Simulation summary

MgLaAg2 (R-3m) by HSE06 -> cell volume per atom 24 Å³/atom
Rb3CuI2 (Immm), +0.5% biaxial strain in the (001) plane by r2SCAN+D3(BJ)-ATM -> cell volume per atom 48 Å³/atom
AuAgCu (Imm2) by r2SCAN -> cell volume per atom 16 Å³/atom
La4YSi2O12 (Cm) by HSE06 -> cell volume per atom 14 Å³/atom
TaRh2 (Cmcm) by optPBE-vdW -> cell volume per atom 15 Å³/atom
BaSr2CaSe4 (P2/m), -3% uniaxial strain along [100] by PET-OMAD-S+D3(BJ) (machine-learned potential) -> cell volume per atom 29 Å³/atom
CdGaSbS (R3m), -0.8% biaxial strain in the (11-20) plane by r2SCAN -> cell volume per atom 27 Å³/atom
ZrMn2As2 (I4/mmm) by HSE06 -> cell volume per atom 17 Å³/atom
SnSi2 (P3m1), +1.2% biaxial strain in the (0001) plane by GFN1-xTB (tight binding) -> cell volume per atom 26 Å³/atom
Ca3Cu2Zn2P4 (P-3m1) by PET-OMat-S (machine-learned potential) -> cell volume per atom 19 Å³/atom; vs experiment: volume 18.71 Å³/atom (diffraction)
L10 MnPd (P4/mmm) by HSE06 -> cell volume per atom 16 Å³/atom; vs experiment: volume 14.84 Å³/atom (diffraction)
TiNb3Pd8 (Immm) by PBEsol -> cell volume per atom 15 Å³/atom